According to DFT (r2SCAN), TiYGe [I4/mmm] has a bulk modulus of 90 GPa.
At the DFT (r2SCAN) level, Zr6Si2B [P-62m] shows a net spin moment of 0.00 μB/atom.
According to DFT (r2SCAN), Ni2Ca3Ge2Se3(001) surface [I4/mmm] has a H2O adsorption energy ΔE_ads in the molecular state from r2SCAN of -0.16 eV.
According to DFT (r2SCAN), C40 NbSi2 [P6222] has an average formation energy E_f for a vacancy set of 2.46 eV.
According to r2SCAN+rVV10, Zn2HgTe3 [Cc] has a volume of 30.1 Å3/atom.
According to DFT (r2SCAN), Ra2GeO4 [Pbam] has a volume of 18.2 Å3/atom.
According to r2SCAN+U+rVV10, MoMnO4(0001) surface [R-3] has an ionisation energy I at the semilocal level of 7.80 eV and a χ (semilocal DFT) of 5.19 eV.
According to r2SCAN+U, rosiaite-type NiSb2O6 [P-31m] has a highest magnetic moment on any atom of 1.76 μB, a magnetic polarization J of 0.00 T and a FM stabilisation energy against the most favourable competing order of -5 meV per magnetic atom. In the lab, NiSb2O6 (P42/mnm) shows an ordered moment of 1.6 μB (for Ni, 1.5 K, neutron powder diffraction).
At the hybrid DFT (HSE06) level, NbTiAlO6 [I4] shows a calculated smallest direct gap of 4.54 eV.
At the r2SCAN+rVV10 level, ordered GeSe0.5S0.5 [Pmn21] shows a volume of 22.4 Å3/atom.
At the r2SCANh level, Sc2HfPb2N2 [P-3m1] shows a crystallographic density D_x of 9.32 g/cm³ and a formation energy ΔE_cp relative to the most competing phases of 115 meV atom⁻¹.
According to r2SCAN+U+rVV10, VO(SO4) [Cc] (remark: the magnetic order is undecided) has a highest magnetic moment on any atom of 0.80 μB, a magnetic polarization J of 0.15 T and a FM stabilisation energy against the most favourable competing order of 0.0 meV per magnetic atom.
At the DFT (r2SCAN) level, WCaN2 [P63/mmc] shows a volume of 11.2 Å3/atom.
At the DFT (r2SCAN) level, Sn2MgSrO6 [P42/nmc] shows a net spin moment of 0.00 μB/atom.
According to DFT-PBEsol, Ni8Nb [I4/mmm] has a formation energy of -0.15 eV atom⁻¹.
At the r2SCAN+rVV10 level, AlTl4Br3Cl4 [P63] shows a bulk modulus of 16 GPa.